| Formula | Symmetry | Theory | Result | expt. |
|---|---|---|---|---|
| triclinic Cs$_{10}$MoAs$_{14}$O$_{2}$S$_{2}$I$_{2}$ | P1 | DFT (r2SCAN) | formation energy -0.92 eV/atom | - |
| monoclinic SbPS$_{4}$ (antimony thiophosphate) | P2$_{1}$ | r2SCAN+rVV10 | volume 24.6 Å³/atom | SbPS4 (P-1): volume = 25.58 Å³/atom (293 K, diffraction) |